Computed values

Compound, Space group, System, Functional, Remark, Result, lab value
In2BP3, I-4m2, "-3.6% (001) biaxial strain, out-of-plane dimension fixed", rev-vdW-DF2, -, "energy relative to the unstrained cell 30.21 meV/atom; mean in-plane stress, positive in tension -6.992 GPa", -
GaSeI, C2/m, -, rVV10, without LO-TO splitting, top optical phonon 259 cm-1, -
TaF4, I4/mmm, -, LDA, -, lowest optical phonon at the zone centre (negative if imaginary) 115.4 cm⁻¹, -
SiO2, P21, at 8 GPa, r²SCAN, -, static permittivity 4, "SiO2 (amorphous, silica glass) at ambient pressure: static permittivity = 3.8 (298 K)"
TaWMo2P4, Fmm2, -, PET-OMat-S (machine-learned potential), -, energy of formation -0.7 eV/atom, -
Mo2C, P-31m, -, PET-OMAD-S (machine-learned potential), -, energy of formation -0.2 eV/atom, Mo2C (phase not stated): formation enthalpy = -10.9 kcal/mol (298 K)
Au2Ag2SnSb, I4mm, -, LDA, doubtful: it includes the strain energy of another functional's geometry, energy of formation -0.1 eV/atom, -
Ga2Se2S, Cm, ε_biax = -1.5% in the (100) plane, r2SCAN+D3(BJ)-ATM, -, theoretical band gap 1.5 eV, -
CdInAlSe3Te, P1, +3.6% axial strain in the [100] direction, PBEsol, doubtful, mean electronic relative permittivity 7.846; long-wavelength refractive index (mean over directions) 2.801, -
MoN, P6_3/mmc, +0.5% axial strain in the [0001] direction, PBEsol, -, volume 10 Å³/atom, unstrained MoN (P63mc): volume = 10.01 Å³/atom (diffraction)
CaSnSe2, R-3m, -, PBEsol, without LO-TO splitting, top optical phonon 204 cm-1, -
BeZn4S3Te2, R3m, ε_biax = +2% in the (10-10) plane, PET-OMat-S (machine-learned potential), -, "energy relative to the unstrained cell 5.718 meV/atom; mean in-plane stress, positive in tension 2.007 GPa", -
K2ThSnSeS3, Pm, -, rev-vdW-DF2, -, energy of formation -1.5 eV/atom, -
CaB2HfO6, R-3c, ε_biax = -1.2% in the (0001) plane, r²SCAN, -, static permittivity 10, -
2H-MoTe2, P63/mmc, "-1.5% uniaxial strain along [0001], other dimensions held", LDA, -, theoretical smallest direct gap 1.063 eV, unstrained MoTe2 (P63/mmc): smallest direct gap = 1.03 eV (room-temperature photoluminescence)
TiIrP, F-43m, at 2 GPa, TASK, -, theoretical smallest direct gap 2.342 eV, -
ScPt5Al2, I4/mmm, fixed YPt5Al2 cell, r²SCAN, -, density of states within about 0.2 eV of the Fermi level 0.203 states/eV per atom, -
ordered NaCd0.5Zn1.5Al0.5Ga0.5O4, P1, -, PBEsol, without LO-TO splitting, top optical phonon 712 cm-1, -
Mg2PdO4, Cmmm, -, HSE12s, -, theoretical band gap 3.9 eV, -
La2AlSn, Amm2, -, PBEsol, -, lowest optical phonon at the zone centre (negative if imaginary) 85.60 cm⁻¹, -
Na2TiCrS4, P2/m, -, optB88-vdW, doubtful, density of states within about 0.2 eV of the Fermi level 0.450 states/eV per atom, -
Ag2CdGeS2Te2, C2, -, TM, -, energy of formation -0.2 eV/atom, -
BaCdCO3F2, P6_3/m, -, HSE03, -, theoretical band gap 5.2 eV, -
zinc-blende BeTe, -, -, PBEsol on HSE06 bands + spin-orbit coupling, -, "electron mobility at 300 K (mean over directions) 376.6 cm²/(V s); electron mobility at 300 K (in the strained plane, on average) 376.6 cm²/(V s); electron mobility at 300 K (normal to the strained plane) 376.6 cm²/(V s); hole mobility at 300 K (mean over directions) 503.1 cm²/(V s); hole mobility at 300 K (in the strained plane, on average) 503.1 cm²/(V s); hole mobility at 300 K (normal to the strained plane) 503.1 cm²/(V s)", "hole mobility = 20 cm²/(V s) (zincblende, 298 K)"